Compound & Symmetry & System & Theory & Average volume per atom [Å^3/atom] & lab value \\
\hline
Mo2O3 & R-3c, rhombohedral & -2% [11-20] uniaxial strain & r2SCAN & 10.4 & - \\
Ca2Ga2O5 & Ima2 & -2.4% uniaxial strain along [010] & PBEsol & 12.0 & - \\
TiTe3 & P2_1/m, monoclinic & +3% [100] uniaxial strain & r2SCAN+D3(BJ) & 27.7 & - \\
CClF3 & Cmc2_1, orthorhombic & - & BEEF-vdW & 16.9 & - \\
Ca2CuO3 & Immm, orthorhombic & pressurized to 5 GPa & r2SCAN & 11.9 & Ca2CuO3 (Immm) at ambient pressure: volume = 12.56 Å³/atom (diffraction) \\
W6PtRh & P4/mmm, tetragonal & - & r2SCAN & 15.5 & - \\
Ta5W3 & R32, rhombohedral & - & PBEsol & 17.2 & - \\
C5H6N2O4 & P-1 & at 6 GPa & r2SCAN+D3(BJ) & 7.5 & C5H6N2O4 (P-1) at ambient pressure: volume = 9.88 Å³/atom (293 K, diffraction) \\
PtPdAuGa & P4mm, tetragonal & - & r2SCAN & 15.4 & - \\
ReMo3SSe7 & Pm, monoclinic & - & r2SCAN+D3(BJ) & 20.1 & - \\
CdOsBr6 & R-3, rhombohedral & - & PBEsol & 25.8 & - \\
Pb7S5Se2 & C2/m, monoclinic & +3% isotropic strain within the (001) plane & r2SCAN & 28.4 & - \\